Computed values

Compound, Symmetry, Case, Method, Remark, Result, experimental value
Au4LaRbO8, "I-4, no. 82", "Au_i^0 center, 28-atom supercell", DFT-PBEsol, "doubtful: the moment doesn't fit the electron count, so bands are partly filled on this k-mesh", total spin magnetic moment of the cell 0.770 Bohr magnetons; largest on-site spin moment 0.097 Bohr magnetons, -
Zn2CaSi2, "Imm2, no. 44", -, DFT-PBE, -, mean density of states in a window of roughly ±0.2 eV centred on EF 0.247 states/eV per atom, -
1T-NiTe2, P-3m1, "neutral Te-on-Ni antisite, 27-atom cell", DFT-PBEsol, doubtful, mean density of states in a window of roughly ±0.4 eV centred on EF 0.512 states/eV per atom, -
PbAg2SiS4, "Aem2, no. 39", -, DFT (LDA), doubtful: the gap is so narrow that the bands may be inverted, electron band mass 0.49 m₀, -
Ni4YB, "P6/mmm, no. 191", "Sc_Y center (18-fold site), 16.7% Sc doping", DFT (LDA), -, mean density of states in a window of roughly ±0.4 eV centred on EF 0.555 states/eV per atom, -
PtK2C2, "P-3m1, no. 164", -, DFT-r2SCAN, -, cell length a 5.134 Å; c lattice constant 5.198 Å; theoretical density 4.161 g cm⁻³; nearest-neighbor distance averaged over all atoms 2.103 Å; shortest interatomic distance 1.267 Å, "a = 5.123 Å (298 K, neutron powder diffraction)"
MgSiAs2, R-3m, -, revTPSS, -, mean density of states in a window of roughly ±0.4 eV centred on EF 0.381 states/eV per atom, -
CdZnS2, R3m, "(11-20) surface, 8.0 Å film", WC, -, EA 3.98 eV, -